Calculated properties

Q: What does MACE-MPA-0 (machine-learned potential) give for TaNbO5 [Pmc21]?
A: The atomic volume is 18 A^3/atom.

Task: estimate the PBEsol result for rhombohedral NiCoFe₃ [R3m] (remark: not the ground state).
Answer: atomic volume 11 A^3/atom

Task: estimate the PET-OMat-S (machine-learned potential) result for monoclinic Co₈RhTi₃ [P2/m].
Answer: atomic volume 12 A^3/atom

Task: estimate the r2SCAN+D3(BJ) result for triclinic Bi₂AuF₁₂ [P-1].
Answer: atomic volume 14 A^3/atom

Q: What does PBEsol give for monoclinic Pd₂Ba₂Se₃S [Pm]?
A: The atomic volume is 27 A^3/atom.

Q: What does SevenNet-l3i5 (machine-learned potential) give for cubic BiAuSr [F-43m]?
A: The atomic volume is 31 A^3/atom.
When BiAuSr (P63/mmc) is measured, the volume is 28.80 Å³/atom (diffraction).

Q: What does rigid-ion Morse (force field) give for tetragonal Sr₃Al₂O₆ (tristrontium aluminate) [I4/mmm]?
A: The atomic volume is 13 A^3/atom.

Q: What does AM05 give for tetragonal SrB₂C₂ [I4/mcm]?
A: The atomic volume is 12 A^3/atom.